First-principles data

Crystal & Symmetry & Case & Functional & Volume [Å³/atom] & experiment \\
\hline
ordered ThNBr$_{0.5}$Cl$_{0.5}$ & No. 11 & under biaxial strain of -1.5% in the (001) plane & MACE-MPA-0 (machine-learned potential) & 20.3 & - \\
Ga3Al2As2Sb3 & Cm & - & PET-OMat-S (machine-learned potential) & 27.4 & - \\
wurtzite GaP & No. 186 & -1% [11$\bar{2}$0] uniaxial strain & DFT-PBEsol & 19.9 & unstrained GaP (F-43m): volume = 20.24 Å³/atom (diffraction) \\
Li$_{2}$CdPb & No. 225 & - & DFT-PBE & 20.8 & volume = 18.71 Å³/atom (diffraction) \\